Simulation summary

We ran hybrid DFT (HSE06) on a (11-20) film of GdCuO2 (about 7 Å thick (on the ordered crystal's own axes)) and found that its largest spin moment on one atom is 6.911 μB.
When a neutral Ag vacancy (4-fold site) in BaMg2Ag4Zn (R-3m) (32-atom cell) is calculated with DFT (r2SCAN), the density of states within about 0.4 eV of the Fermi level is 0.416 states/eV per atom.
When the (010) surface of VTaO4 (P21/c) (4.7 Å film) is calculated with DFT-LDA (remark: doubtful), the work function is 5.16 eV.
When manganese on the zinc site in chalcopyrite zinc tin arsenide (1/8 substitution) is calculated with WC (remark: doubtful: it includes the strain energy of another functional's geometry), the substitution energy is 0.76 eV.
We ran PET-OMat-S (machine-learned potential) on Mo6Ni7 (R-3m) and found that its volume is 12.8 Å³ per atom.
When a (010)-oriented YSc2PtGa3Ge2 surface (Amm2) (11.9 Å thick film) is calculated with DFT (PBEsol), the density of states within about 0.2 eV of the Fermi level is 0.245 states/eV per atom.
When Mg4Ga2N (I4_1/amd) is calculated with PET-OMAD-S (machine-learned potential), the volume is 16.2 Å³ per atom.
We ran WC on the (110) surface of Ta5W (P4/mmm) (9.2 Å film) (remark: doubtful) and found that its density of states within about 0.2 eV of the Fermi level is 1.010 states/eV per atom.
When BaPtAl2 (Cmcm) is calculated with HSE12s, the density of states within about 0.2 eV of the Fermi level is 0.467 states/eV per atom.
We ran hybrid DFT (HSE06) on lanthanum on the barium site in BaMgTe2O7 (Ama2) (1/4 substitution) (remark: doubtful: it includes the strain energy of another functional's geometry) and found that its substitution energy is -0.40 eV.
When BaCuBSe3 (C2/m) is calculated with hybrid DFT (HSE06), the calculated band gap is 1.78 eV.
When a (110)-oriented V3W2Al surface (P4/mmm) (8.8 Å thick film) is calculated with r2SCAN+D3(BJ), the work function is 4.92 eV.
We ran DFT (PBEsol) on CeCuOS (P4/nmm) and found that its volume is 15.3 Å³ per atom. Measurements on it find a volume of 16.06 Å³/atom (diffraction).
When HfZr3Sb2P2 (P3m1) is calculated with DFT (r2SCAN), the density of states within about 0.4 eV of the Fermi level is 0.286 states/eV per atom.
We ran BEEF-vdW on germanium on the aluminum site (next to 8 Al and 4 Zr) in ZrTi2Al5 (I4/mmm) (1/25 substitution) (remark: doubtful: it includes the strain energy of another functional's geometry) and found that its substitution energy is 0.21 eV.
When Lu8O8H5F3 (R3m) is calculated with DFT (PBEsol), the mean electronic relative permittivity is 4.376, the long-wavelength refractive index (mean over directions) is 2.092 and the birefringence (extraordinary less ordinary index) is -0.034.
When a neutral silicon vacancy defect (5-fold site) in Pt2GeSi2 (P-1) (30 atoms per supercell) is calculated with DFT (r2SCAN), the mean outward shift of the defect site's first shell of neighbours is -0.125 Å and the largest shift of a host atom is 1.242 Å.
When a (010)-oriented AcLaS4 surface (Cm) (12.9 Å thick film) is calculated with vdW-DF-cx, the electron affinity is 2.88 eV.
When Zr3IrGa5 (P-62m) is calculated with DFT (r2SCAN), the volume is 17.3 Å³ per atom.
When the (11-20) surface of RhAl3S6 (R-3) (12.0 Å film) is calculated with rev-vdW-DF2, the electron affinity is 5.59 eV.
We ran DFT (r2SCAN) on the (11-20) surface of Co2PdNi4 (R-3m) (5.0 Å film) and found that its density of states within about 0.2 eV of the Fermi level is 0.930 states/eV per atom, its spin polarisation near the Fermi level is -61.62 % and its largest spin moment on one atom is 2.151 μB.
When Zn substituting for Ga (site 1 of 5) in In2Ga5P7 (Cm) (1 in 10) is calculated with DFT (r2SCAN), the lattice constant a is 13.08 Å, the lattice constant b is 3.906 Å, the lattice constant c is 11.93 Å, the mean distance from the doped site to its 4 nearest neighbours is 2.367 Å and the change in volume per atom is -0.272 %.
We ran hybrid DFT (HSE06) on the (100) surface of Y8ZnAl2 (C2/m) (8.8 Å film) (remark: doubtful: it includes the strain energy of another functional's geometry) and found that its surface energy is 1.24 J/m².
We ran DFT (r2SCAN) on the (110) surface of Y3Zn2Ga (P4/mmm) (7.5 Å film) and found that its work function is 3.69 eV.
We ran vdW-DF3-opt2 on Ge2Si (P2/m) (remark: doubtful: it includes the strain energy of another functional's geometry) and found that its formation energy is 0.02 eV per atom.
We ran DFT (PBEsol) on Rh substituting for Si in SrSiO3 (Pm-3m) (1 in 8) and found that its calculated widest gap near the Fermi level is 1.726 eV and its calculated gap between filled and empty levels is 0.000 eV.
When Te substituting for Sb in InGaAsSb (P2221) (1 in 8) is calculated with DFT (r2SCAN), the lattice constant a is 6.141 Å, the lattice constant b is 6.162 Å, the lattice constant c is 6.127 Å, the mean distance from the doped site to its 4 nearest neighbours is 2.825 Å and the change in volume per atom is 1.022 %.
When a (101)-oriented Sc2HfRu3 surface (P4/mmm) (6.0 Å thick film) is calculated with hybrid DFT (HSE06) (remark: doubtful: it includes the strain energy of another functional's geometry), the surface energy is 2.49 J/m².
We ran hybrid DFT (HSE06) on MgCu2SiTe3S (Pc) and found that its formation energy is -0.49 eV per atom.
When lead on the gallium site (site 1 of 3) in Ga5Al2Sb7 (P1) (1/10 substitution) is calculated with hybrid DFT (HSE06), the calculated widest gap near the Fermi level is 0.581 eV and the calculated gap between filled and empty levels is 0.000 eV.
When a (100)-oriented CdNiF4 surface (Cmmm) (10.4 Å thick film) is calculated with N12-SX, the electron affinity is 4.89 eV.
When TiFePt14 (P4/mmm) is calculated with vdW-DF-cx, the density of states within about 0.4 eV of the Fermi level is 1.079 states/eV per atom, the spin polarisation near the Fermi level is -2.23 % and the largest spin moment on one atom is 3.191 μB.